PBE predicts that CsAu [P63/mmc] has a net magnetization of 0.0 μ_B/atom.
r2SCAN gives Zr6RhPd2 [I4/mcm] an atomic volume of 20 Å3/atom.
r2SCAN gives Ca2HgGe [Fm-3m] a net magnetization of 0.0 μ_B/atom.
HSE06 gives TlHf2TaO8 [P1] a calculated E_g (direct) of 4.24 eV.
HSE06 predicts that TeI2 (tellurium diiodide) [P-3m1] has a calculated E_g (direct) of 1.90 eV.
r2SCAN predicts that MoBe22 [Fd-3m] has a K_0 of 134 GPa.
r2SCAN predicts that Ca2Pt3 [R-3m] has an atomic volume of 21 Å3/atom.
r2SCAN gives Ca2AsH [R-3m] an atomic volume of 23 Å3/atom.
PBE gives EuB6 [Pm-3m] an atomic volume of 10 Å3/atom. Measurements on EuB6 (Pm-3m) find a volume of 10.51 Å³/atom (diffraction).
r2SCAN gives KMgPO4·H2O [Pmn21] a ρ of 2.69 g/cm3, a ΔE vs. competing phases of -9 meV per atom and a crystal binding energy relative to isolated atoms of 4.71 eV per atom.
r2SCAN gives Lu4Hf4Ni2Al9 [P-6m2] a formation energy per atom of -0.5 eV per atom.
r2SCAN+U predicts that LiGa4VO8 [C2/m] has a largest local moment of 1.54 μ_B, a saturation magnetization of 0.00 T and an E(lowest non-FM order) − E(FM) of -3 meV per magnetic atom.